DFT-HSE06 predicts that Li2KAs [R3m] has a calculated electronic band gap of 0.8 eV. DFT (LDA) predicts that Sr3Se2Te [P-3m1] has a softest optical mode frequency at q = 0 (negative if unstable) of 75.06 1/cm. rVV10 gives ordered SnS1.5Se0.5 [P-1] (biaxially strained by +0.8% in the (100) plane) a strain energy of 1.192 meV atom⁻¹ and a mean biaxial stress (tension positive) of 0.945 GPa. AM05 gives Ti2TaNbC4 [Pmmm] a density of states within about 0.2 eV of the Fermi energy of 0.316 states/eV per atom. DFT-PBEsol predicts that MgCd2WO6 [R3] has an enthalpy of formation of -1.9 eV per atom. DFT-PBEsol gives Al3ScMg2O8 [Cm] a static dielectric constant ε0 of 18. DFT-r2SCAN predicts that ordered Si0.5Ge0.5 [P-6m2] (biaxially strained by -0.5% in the (0001) plane) has a V/N of 21 A^3/atom. DFT-r2SCAN predicts that BaAuNaTeSe [P2] has a V/N of 33 A^3/atom. DFT-r2SCAN predicts that calcite CaCO3 (at 8 GPa) has a V/N of 11 A^3/atom. When CaCO3 (R-3c) at ambient pressure is measured, the volume is 12.27 Å³/atom (diffraction). HSEsol gives CuZnHgBS4 [I-4] a calculated electronic band gap of 2.0 eV. Tersoff (force field) gives ordered Ge0.375Si0.625 [P-4m2] (biaxially strained by +3.6% in the (110) plane) a V/N of 22 A^3/atom. PBEsol+D3(BJ)-ATM gives InNaCs2H6 [Fm-3m] (at 4.5 GPa) a calculated electronic band gap of 1.4 eV. HSE12 gives Cu2BaSi2N [Fmmm] a calculated electronic band gap of 0.0 eV. DFT-PBEsol gives V4CN3 [Cmm2] a Debye temperature ΘD from the average sound velocity of 1003 K. optPBE-vdW gives Zn4Cd4S5Se3 [R3m] (lattice parameters set to Mg4Zn4S5Se3 values) a calculated lowest direct band-gap energy E_dir of 0.837 eV. optPBE-vdW gives CuAlSTe [I212121] a V/N of 23 A^3/atom. DFT-HSE06 gives B4AsSb3 [R3m] a calculated electronic band gap of 1.2 eV. DFT-r2SCAN predicts that Al5ScN6 [P-4m2] has an a of 3.143 Å, a lattice parameter c of 13.41 Å, a density of 3.308 g/cm³ and a mean NN distance of 1.916 Å. DFT-r2SCAN predicts that AlAuTi [F-43m] has an enthalpy of formation of -0.5 eV per atom. SCAN predicts that Ta2RhAu [P4/mmm] (remark: doubtful: it includes the strain energy of another functional's geometry) has a TaRh–TaAu mixing energy (P4/mmm endmembers as reference) of -35.63 meV atom⁻¹. DFT-HSE06 gives TlCr2 [I4/mmm] (remark: without LO-TO splitting) an ω_max(Γ) of 374 1/cm. r²SCAN+rVV10 predicts that V2SSeTe2 [P3m1] has a magnetic moment of 0.4 μ_B/atom. OFR2 gives CaYCdAg [F-43m] a V/N of 25 A^3/atom. DFT-PBEsol gives Cu2NiAl3 [P4/mmm] (remark: without LO-TO splitting) an ω_max(Γ) of 351 1/cm.